First-principles data

barium magnesium germanide BaMg2Ge2 in Fmmm, #69 | GGA-PBEsol | lattice constant a: 6.533 Å | lattice constant b: 6.541 Å | lattice constant c: 11.33 Å | density: 4.545 g/cm³ | mean distance to the nearest neighbour: 2.850 Å | mean distance from Mg to its 4 nearest neighbours: 2.774 Å
magnesium cobalt germanide MgCoGe in P4/nmm, #129, ε_biax = +1.5% in the (001) plane | r²SCAN | theoretical band gap: 0.00 eV
InGa5Bi6 in P3m1 | PET-OMAD-S (machine-learned potential) | lowest optical phonon at the zone centre (negative if imaginary): 16.06 cm⁻¹
scandium niobate in I4_1/amd, #141, at the lattice parameters of ScVO4 | HSE06 | theoretical band gap: 5.29 eV [expt.: unstrained ScNbO4 (monoclinic wolframite-type, P2/c): band gap 4.8 eV (powder, UV-vis diffuse reflectance)]